DFT results

Ba5Ga6 (P-6m2), on the lattice of Ba5Al6 | SCAN+rVV10 | DOS within ~0.4 eV of E<sub>F</sub>: 0.582 states/eV per atom
C4H12Cl2CoN20 (P4nc) | DFT-PBEsol | lowest ω<sub>opt</sub>(Γ) (< 0 if imaginary): 54.37 cm^-1
UFe3B2 (P6/mmm, no. 191), +1.5% biaxial strain in the (0001) plane | hybrid DFT (HSE06) | average volume per atom: 10.4 A^3/atom [lab value: unstrained UFe3B2 (P6/mmm): volume 11.04 Å³/atom (diffraction)]
AlRuNi2C (P4/mmm) | RPA@r2SCAN | formation enthalpy: -0.15 eV/atom
tetragonal Sc<sub>2</sub>VPO<sub>8</sub> (I-4m2) | hybrid DFT (HSE06) | unit-cell edge length a: 6.710 Å | lattice constant c: 5.939 Å | volumetric mass density: 3.724 g/cm³ | mean distance to the closest neighbouring atom: 1.705 Å | minimum distance from V to its nearest neighbors: 1.688 Å | distance from vanadium to the furthest atom in its first coordination sphere: 1.688 Å
orthorhombic NaHg<sub>2</sub>GaS<sub>4</sub> (Ama2) | HSE12s (remark: doubtful: it includes the strain energy of another functional's geometry) | ΔE vs. I-42m order: 42.42 meV/atom
rhombohedral BeCd<sub>3</sub>S<sub>2</sub>Se<sub>2</sub> (R3m), fixed BeZn<sub>3</sub>S<sub>2</sub>Se<sub>2</sub> cell | TPSSh | calculated lowest direct bandgap: 2.276 eV
rhombohedral Ga<sub>2</sub>Al<sub>2</sub>B<sub>3</sub>Sb<sub>7</sub> (R3m) | MACE-MPA-0 (machine-learned potential) | K<sub>0</sub>: 64 GPa
HfZrPt2AlBi (I-4, tetragonal), -1% uniaxial strain along [001] | hybrid DFT (HSE06) | calculated energy gap: 1.17 eV
rhombohedral Ca<sub>3</sub>SeO<sub>6</sub> (R-3) | hybrid DFT (HSE06) | calculated energy gap: 5.07 eV
monoclinic Mg<sub>2</sub>CdZnTe<sub>4</sub> (Cm), -1.5% uniaxial strain parallel to [001] | GLLB-SC | harmonic average of the effective mass of holes over crystal directions: 0.412 m0
tetragonal BeZnO<sub>2</sub> (I-42d) | DFT-PBEsol | average volume per atom: 9.0 A^3/atom